Simulation summary

Task: estimate the GLLB-SC result for Rh4Sb4SeS3 [R3].
Answer: hole mass (harmonic mean over directions) 0.361 m_e

Task: estimate the DFT-HSE06 result for MnIrCoPb [F-43m].
Answer: elastic constant C44 81.91 GPa, largest spin moment on one atom 4.186 μB, Poisson's ratio (Hill average) 0.330, longitudinal speed of sound in a polycrystal 3.929 km/s, transverse speed of sound in a polycrystal 1.979 km/s and elastic Debye temperature 262.5 K

Q: What does SCAN give for PdCu2Te6 [P-31m]?
A: The density of states within about 0.2 eV of the Fermi level is 0.515 states/eV per atom.

Q: What does DFT-PBEsol give for Mn3Ir [I4/mmm]?
A: The spin polarisation near the Fermi level is 7.48 %.

Q: What does rVV10 give for C16H4Cl4N4 [P-1] (+1% equibiaxial strain in (001))?
A: The volume is 12.4 Å³/atom.
Experimentally, unstrained C16H4Cl4N4 (P-1) has a volume of 12.89 Å³/atom (296 K, diffraction).

Q: What does DFT-PBEsol give for rock-salt GaP [Fm-3m]?
A: The density of states within about 0.2 eV of the Fermi level is 0.532 states/eV per atom and the mean Fermi velocity is 8.348 10⁵ m/s.

Task: estimate the DFT-PBEsol result for ordered Cd0.25Zn0.75Se [I-42m].
Answer: bulk modulus 62 GPa

Task: estimate the DFT (LDA) result for vanadium(IV) sulfide [Pa-3] (remark: doubtful).
Answer: volume 15.5 Å³/atom

Q: What does DFT (LDA) give for Ca3Se2S [Pm] (remark: doubtful: it includes the strain energy of another functional's geometry)?
A: The formation energy is -1.93 eV/atom.

Task: estimate the HSEsol result for Rb2O8IBr [I-4m2] (P = 2.5 GPa).
Answer: calculated smallest direct gap 4.607 eV

Q: What does PET-OMat-S (machine-learned potential) give for V4Mo3Cu [P4/mmm] (remark: without LO-TO splitting)?
A: The highest zone-center phonon is 295 cm-1.

Q: What does DFT-r2SCAN give for carbon diselenide [P63/mmc]?
A: The calculated band gap is 0.00 eV.

Q: What does BEEF-vdW give for Ni2AuAgIn4 [P2/m]?
A: The density of states within about 0.2 eV of the Fermi level is 0.448 states/eV per atom.

Task: estimate the DFT-PBEsol result for Ni2Cu4Al9 [P-3m1] (at 15 GPa).
Answer: density of states within about 0.4 eV of the Fermi level 0.214 states/eV per atom

Task: estimate the OFR2 result for PtCu3Al3 [R3m].
Answer: density of states within about 0.2 eV of the Fermi level 0.362 states/eV per atom

Task: estimate the MGGAC result for Al2PbZrO6 [R3] (R3 ordered phase, 50% dissimilar pairs).
Answer: calculated band gap 2.56 eV

Q: What does rVV10 give for CuSn3O4 [I4mm] (remark: not the ground state)?
A: The calculated band gap is 0.00 eV.

Task: estimate the DFT-HSE06 result for OsS2Br12 [C2/m].
Answer: magnetic moment 0.13 μB/atom

Task: estimate the PET-OMat-S (machine-learned potential) result for Mg3YLu2Ir2Au [Amm2].
Answer: formation energy -0.70 eV/atom

Task: estimate the DFT-r2SCAN result for cubic silicon diphosphide.
Answer: density of states within about 0.4 eV of the Fermi level 0.103 states/eV per atom, shear modulus (Hill average) 92.75 GPa, Young's modulus (Hill average) 221.3 GPa, elastic constant C11 224.7 GPa, elastic constant C12 67.78 GPa and elastic constant C44 103.7 GPa

Q: What does MACE-MPA-0 (machine-learned potential) give for Pd2CoIn [P4/mmm]?
A: The bulk modulus is 132 GPa.

Task: estimate the DFT-r2SCAN result for Co4Au5 [I4/mmm] (spin-polarized, FM).
Answer: density of states within about 0.4 eV of the Fermi level 0.729 states/eV per atom, spin polarisation near the Fermi level -66.35 % and largest spin moment on one atom 2.102 μB

Task: estimate the DFT-r2SCAN result for Ti3WCoAl5 [P4mm].
Answer: density of states within about 0.2 eV of the Fermi level 0.668 states/eV per atom

Task: estimate the HSE06+D3(BJ) result for Ca6SO2Br6 [P-31m].
Answer: elastic constant C13 13.50 GPa, elastic constant C33 43.38 GPa, elastic constant C44 9.41 GPa and Poisson's ratio (Hill average) 0.287

Task: estimate the r2SCAN+rVV10 result for Pb4Cd2O4BrCl3 [P1] (-1.5% biaxial strain in the (010) plane).
Answer: hole mass (harmonic mean over directions) 1.139 m_e, energy relative to the unstrained cell 2.947 meV/atom and mean in-plane stress, positive in tension -1.466 GPa

Q: What does optB86b-vdW give for LiAuH2S2 [Pm]?
A: The hole mass (harmonic mean over directions) is 0.373 m_e.

Task: estimate the DFT-HSE06 result for VWB4 [Pmmm] (ε_[100] = +2%, uniaxial).
Answer: density of states within about 0.2 eV of the Fermi level 0.306 states/eV per atom, energy relative to the unstrained cell 6.073 meV/atom and uniaxial stress, positive in tension 11.60 GPa

Q: What does DFT-r2SCAN give for MgMnRhPt [F-43m]?
A: The elastic constant C12 is 119.7 GPa, the elastic constant C44 is 97.31 GPa, the largest spin moment on one atom is 4.051 μB, the Poisson's ratio (Hill average) is 0.290, the longitudinal speed of sound in a polycrystal is 4.874 km/s and the transverse speed of sound in a polycrystal is 2.650 km/s.

Task: estimate the DFT-PBEsol result for Ru4CoIr7 [C2] (ε_[010] = -3.6%, uniaxial).
Answer: density of states within about 0.4 eV of the Fermi level 0.963 states/eV per atom, energy relative to the unstrained cell 37.58 meV/atom and uniaxial stress, positive in tension -25.96 GPa

Task: estimate the PBEsol+DMFT result for CoIr3 [Pm-3m] (-1.2% equibiaxial strain in (001)).
Answer: largest lasting moment of a d shell in the paramagnet 0.405 μB, largest instantaneous moment of a d shell 1.533 μB and mass enhancement of the quasiparticles 1.220

Q: What does r2SCAN+D3(BJ)-ATM give for C18H8N4S2 [C2/m]?
A: The volume is 10.7 Å³/atom.

Task: estimate the MACE-MPA-0 (machine-learned potential) result for YGe2 [Cmcm].
Answer: volume 21.7 Å³/atom